Calculated properties

Crystal	Symmetry	System	Theory	Remark	Result	measured
Sb2S3 (diantimony trisulfide)	-	two-dimensional (2D) nanosheet, on the lattice of Sb2Se3	PBE+D3(BJ)	-	me* 0.17 mₑ	-
CoRuCu4	No. 123	-	AM05	-	total density of states (TDOS) at EF 1.367 states/eV per atom; spin polarization around the Fermi energy -69.43 %; largest atomic spin magnetic moment 1.322 μ_B	-
CaCu5-type LaNi5	P6/mmm	-1.6% biaxial strain in the (0001) plane	PW91	-	magnetic moment 0.23 μB/atom	-
KBeMnF6	No. 11	-	DFT (r2SCAN)	-	magnetic moment 0.00 μB/atom	-
half-Heusler ZrNiSn	F-43m	-	DFT-PBE	-	isotropic Poisson ratio (VRH) 0.255; polycrystalline longitudinal elastic wave velocity vl 5.410 km s⁻¹; polycrystalline shear wave velocity 3.101 km s⁻¹; θD^el 381.7 K	Poisson's ratio = 0.249 (half-Heusler, polycrystal, RUS), Debye temperature = 398 K (from elastic constants, speeds of sound)
Cd3Se2Te	No. 156	+3% biaxial strain in the (0001) plane	bond-order (force field)	without LO-TO splitting	highest Γ-point phonon frequency 210 cm-1	-
InGa3Al2P6	No. 156	-	DFT-PBE	-	polycrystalline shear wave velocity 3.545 km s⁻¹; θD^el 419.9 K	-
TiTa2Al9	No. 69	-	EAM (force field)	-	isotropic shear modulus μ (Hill approximation) 15.43 GPa; modulus of elasticity (Hill average) 41.85 GPa	-
NbVW2	No. 10	-	SevenNet-l3i5 (machine-learned potential)	-	isotropic shear modulus μ (Hill approximation) 49.44 GPa; modulus of elasticity (Hill average) 139.1 GPa; isotropic Poisson ratio (VRH) 0.407; polycrystalline longitudinal elastic wave velocity vl 4.857 km s⁻¹; polycrystalline shear wave velocity 1.926 km s⁻¹; θD^el 258.2 K	-
Sn5C4Ge	R3m	at 20 GPa	MACE-MPA-0 (machine-learned potential)	-	V/N 16.1 A^3/atom	-
vulcanite cupric telluride	-	-	r²SCAN+D3(BJ)	-	density of states within about 0.2 eV of the Fermi energy 0.326 states/eV per atom; Fermi-surface average of vF 7.641 10⁵ m/s; isotropic shear modulus μ (Hill approximation) 17.21 GPa; modulus of elasticity (Hill average) 43.90 GPa; isotropic Poisson ratio (VRH) 0.275	-
Sn2AsF	No. 31	at 0.5 GPa	rev-vdW-DF2	doubtful: the gap is so narrow that the bands may be inverted	hole effective mass (harmonic mean over directions) 0.389 mₑ	-
RbCs4F3Br2	P4/mmm	-	DFT-PBEsol	-	V/N 28.1 A^3/atom	-
Ta3Co8Al	No. 12	at 3 GPa	PW91	-	density of states within about 0.4 eV of the Fermi energy 0.672 states/eV per atom	-
AgCuSnSe3	No. 8	-0.75% uniaxial strain along [100]	MACE-MPA-0 (machine-learned potential)	-	V/N 26.1 A^3/atom	-
BiAlO3	No. 160	+1.5% biaxial strain in the (0001) plane	GLLB-SC	-	hole effective mass (harmonic mean over directions) 1.749 mₑ	-
MoCrSi2	P21	-0.8% biaxial strain in the (001) plane	revPBE	doubtful	largest atomic spin magnetic moment 0.628 μ_B	-
HfSiN2O	No. 4	-	PBE+U	-	hole effective mass (harmonic mean over directions) 2.646 mₑ	-
wurtzite magnesium monosulfide	-	-	DFT-PBE	-	density 2.031 g/cm³; average nearest-neighbor distance 2.463 Å; a-axis lattice constant 4.050 Å; unit-cell parameter c 6.486 Å; average distance from the S site to its 4 nearest neighbors 2.465 Å	MgS (Fm-3m): density = 2.68 g/cm³ (pycnometry)
wurtzite indium monoantimonide	-	-	MACE-MPA-0 (machine-learned potential)	without LO-TO splitting	highest Γ-point phonon frequency 173 cm-1	InSb (F-43m): highest zone-centre phonon = 179.5 cm⁻¹ (300 K, THz-TDS and far-FTIR reflectivity)
TiVWGe6	No. 3	-1.2% uniaxial strain along [010]	DFT-PBE	-	V/N 15.3 A^3/atom	-
NiSe2	Pa-3	-	DFT-PBEsol	-	density of states within about 0.4 eV of the Fermi energy 0.572 states/eV per atom	-
MgZn2SeTe2	No. 44	-2.4% biaxial strain in the (001) plane, other dimensions held	DFT-PBEsol	-	theoretical band gap 1.26 eV	-
AgBSe2	No. 122	at 1.5 GPa	DFT-PBEsol	-	a-axis lattice constant 5.660 Å; unit-cell parameter c 9.140 Å; density 6.275 g/cm³; average nearest-neighbor distance 2.199 Å; average distance from the B site to its 4 nearest neighbors 2.069 Å	-
Mg2OsH6	No. 225	+3% biaxial strain in the (111) plane, other dimensions held	DFT-PBE	-	theoretical band gap 3.27 eV	-
Sn3V2O8	-	two-dimensional (2D) nanosheet, +1.2% biaxial strain in its plane	r²SCAN+rVV10	-	electron affinity χ 3.55 eV	-
Pt3Zn5	No. 25	+0.75% biaxial strain in the (001) plane	MACE-MPA-0 (machine-learned potential)	-	V/N 14.8 A^3/atom	-
WMoTe4	No. 9	-	DFT-PBE	-	hole effective mass (harmonic mean over directions) 1.448 mₑ	-
CoCu	P-6m2	-0.8% biaxial strain in the (10-10) plane	DFT-PBE	-	magnetic moment 0.78 μB/atom	-
Ga2SeS	No. 156	+2% uniaxial strain along [1-100]	PBE+D3(BJ)	-	a-axis lattice constant 3.745 Å; unit-cell parameter c 31.16 Å; density 4.451 g/cm³; average nearest-neighbor distance 2.420 Å; smallest first-neighbour distance of selenium 2.462 Å; distance from Se to its farthest first-shell neighbor 2.475 Å	-
Si2GeO6	C222	+1% biaxial strain in the (001) plane	DFT-PBE	-	a-axis lattice constant 5.219 Å; b 9.194 Å; unit-cell parameter c 5.628 Å; density 2.765 g/cm³; average nearest-neighbor distance 1.640 Å; smallest first-neighbour distance of silicon 1.624 Å	-
TiNbO4	No. 119	at 5 GPa	DFT-PBEsol	-	ΔV/V -4.454 %	-